crystal & space group & system & functional & volume [Å³/atom] & experimental value \\
\hline
SnGe3 & P-4m2 & +2% biaxial strain in the (110) plane & PBEsol & 26.3 & - \\
LiMg14SbO16 & P4/mmm & +1.5% biaxial strain in the (110) plane & PBEsol & 10.0 & - \\
Al$_3$GaSc$_2$N$_6$ & #8 & - & MACE-MPA-0+D3(BJ) (machine-learned potential) & 11.7 & - \\
Zn7S2Se5 & R3m & +1.5% uniaxial strain along [0001] & LDA & 21.1 & - \\
CuAu-ordered GaP$_{0.5}$As$_{0.5}$ & - & - & PET-OMAD-S (machine-learned potential) & 21.4 & - \\
ordered PtGe$_{0.5}$Si$_{0.5}$ & #26 & +0.8% [100] uniaxial strain & PBEsol & 15.6 & - \\
T-NbYO$_4$ & - & at 5 GPa & PBEsol & 11.7 & NbYO4 (C2/c) at ambient pressure: volume 12.22 Å³/atom (diffraction) \\
Y2Ga3N5 & I4/mmm & - & PBEsol & 11.8 & - \\
ordered Mg$_{0.25}$Cd$_{0.25}$Zn$_{0.5}$S & #8 & - & MACE-MPA-0 (machine-learned potential) & 22.4 & - \\
MoTiZnO$_6$ & #8 & - & MACE-MPA-0 (machine-learned potential) & 12.4 & - \\
In6AlPAs6 & Cm & +2% biaxial strain in the (010) plane & PBEsol & 27.7 & - \\
Pt$_5$PdGeSi$_5$ & #6 & - & PBE & 15.1 & - \\
YAlO3 & Pnma & -2% uniaxial strain along [001] & PBEsol & 10.0 & unstrained YAlO3 (P63/mmc): volume 12.34 Å³/atom (diffraction) \\
hexagonal TaB$_2$ & - & at 4 GPa & MACE-MPA-0 (machine-learned potential) & 9.1 & TaB2 (P6/mmm) at ambient pressure: volume 8.90 Å³/atom (diffraction) \\
ordered AgGa$_{0.5}$Al$_{0.5}$Te$_2$ & #82 & - & LDA & 28.8 & - \\
CoPt & Pm-3m & - & SevenNet-l3i5 (machine-learned potential) & 13.6 & CoPt (P4/mmm): volume 13.34 Å³/atom (diffraction) \\
InSc$_2$YN$_4$ & #119 & (001) in-plane biaxial strain of +2.25% & SevenNet-l3i5 (machine-learned potential) & 13.2 & - \\
zincblende InP & - & +1% [111] uniaxial strain & RPBE & 27.2 & unstrained InP (F-43m): volume 25.41 Å³/atom (diffraction) \\
Li2CaGeO4 & I-42m & -1.5% biaxial strain in the (001) plane & PW91 & 11.2 & unstrained Li2CaGeO4 (I-42m): volume 10.89 Å³/atom (diffraction) \\
InBP$_2$ & #115 & - & PET-MAD-S 1.6 (machine-learned potential) & 17.8 & - \\
ordered HgTe$_{0.75}$Se$_{0.25}$ & #215 & - & PBEsol & 33.2 & - \\
hexagonal close-packed Ni & - & - & SevenNet-l3i5 (machine-learned potential) & 10.8 & Ni (Fm-3m): volume 10.94 Å³/atom (293 K, diffraction) \\
Ga4SeTe5 & R-3m & - & rev-vdW-DF2 & 25.9 & - \\
beta-tin Ge & I41/amd & - & LDA & 17.9 & Ge (Fd-3m): volume 22.64 Å³/atom (298 K, diffraction) \\
GaSc$_2$N$_3$ & #164 & at 3 GPa & SevenNet-l3i5 (machine-learned potential) & 10.8 & - \\
ZnCd$_2$Se$_3$ & #156 & - & MACE-MPA-0 (machine-learned potential) & 28.0 & - \\
SnSi$_3$CGe$_3$ & #25 & - & PBEsol & 19.6 & - \\
VNb$_3$Se$_4$Te$_4$ & #156 & (10-10) in-plane biaxial strain of +2% & PBE+D3(BJ) & 22.9 & - \\
Sr3Ru2SnO9 & P4/mmm & - & PBE & 13.0 & - \\
BaPbZr2O6 & P4/mmm & - & PBEsol & 14.4 & - \\
ordered Ge$_{0.5}$Si$_{0.5}$O$_2$ & #4 & - & PET-MAD-S 1.6 (machine-learned potential) & 14.5 & - \\
ordered Ge$_{0.125}$Si$_{0.875}$ & #8 & - & r2SCAN & 20.4 & - \\